{"compound": "Pb₂ZnS₃", "space_group": "No. 156", "method": "MACE-MPA-0 (machine-learned potential)", "remark": "without LO-TO splitting", "top zone-centre optical mode [cm-1]": 273}
{"compound": "TiTaC₂", "space_group": "No. 59", "method": "r2SCAN meta-GGA", "remark": "without LO-TO splitting", "top zone-centre optical mode [cm-1]": 672}
{"compound": "CuAu-I ordered In₀.₅Ga₀.₅As", "method": "PET-MAD-S 1.6 (machine-learned potential)", "remark": "without LO-TO splitting", "top zone-centre optical mode [cm-1]": 239}
{"compound": "LiCaSnNbO6", "space_group": "F-43m", "method": "MACE-MPA-0 (machine-learned potential)", "remark": "without LO-TO splitting", "top zone-centre optical mode [cm-1]": 857}
{"compound": "TaTeSe", "system": "sheet", "method": "r2SCAN meta-GGA", "remark": "without LO-TO splitting", "top zone-centre optical mode [cm-1]": 232}
{"compound": "delta-TiN", "system": "[110]–[001] shear strain: +3.6%", "method": "GFN1-xTB (tight binding)", "remark": "without LO-TO splitting", "top zone-centre optical mode [cm-1]": 290}
{"compound": "SrPtSb", "space_group": "No. 187", "system": "+1.5% biaxial (0001) strain at constant perpendicular cell length", "method": "DFT (PBEsol)", "remark": "without LO-TO splitting", "top zone-centre optical mode [cm-1]": 174}
{"compound": "RbLaS₂", "space_group": "No. 166", "system": "+2% biaxial (0001) strain at constant perpendicular cell length", "method": "DFT (PBE)", "remark": "without LO-TO splitting", "top zone-centre optical mode [cm-1]": 224}
{"compound": "LaAsO₄", "space_group": "No. 141", "system": "at 4 GPa", "method": "DFT-LDA", "remark": "without LO-TO splitting", "top zone-centre optical mode [cm-1]": 876}
{"compound": "AlB2-type VB₂", "space_group": "No. 191", "method": "PET-OMat-S (machine-learned potential)", "remark": "without LO-TO splitting", "top zone-centre optical mode [cm-1]": 912}
{"compound": "HfZrTi₂O₈", "space_group": "No. 8", "system": "uniaxially strained by -2% along [010]", "method": "r2SCAN meta-GGA", "remark": "without LO-TO splitting", "top zone-centre optical mode [cm-1]": 864}
{"compound": "Sr₂BiTaO₆", "space_group": "No. 148", "system": "+2% (0001) biaxial strain", "method": "DFT (PBEsol)", "remark": "without LO-TO splitting", "top zone-centre optical mode [cm-1]": 731}
{"compound": "3C-SiC", "space_group": "No. 216", "system": "+1.5% (001) biaxial strain", "method": "r2SCAN meta-GGA", "remark": "without LO-TO splitting", "top zone-centre optical mode [cm-1]": 778, "lab value": "unstrained SiC (3C (zinc blende), F-43m): highest zone-centre phonon 797.5 cm⁻¹ (292 K, FTIR reflectance)"}
{"compound": "InAlB₂N₄", "space_group": "No. 160", "method": "PET-MAD-S 1.6 (machine-learned potential)", "remark": "without LO-TO splitting", "top zone-centre optical mode [cm-1]": 1221}
{"compound": "PbCdSeTe", "space_group": "No. 160", "system": "uniaxially strained by -0.8% along [0001]", "method": "PET-OMat-S (machine-learned potential)", "remark": "without LO-TO splitting", "top zone-centre optical mode [cm-1]": 129}
{"compound": "Cs4WSO6", "space_group": "P3", "method": "PET-MAD-S 1.6 (machine-learned potential)", "remark": "without LO-TO splitting", "top zone-centre optical mode [cm-1]": 949}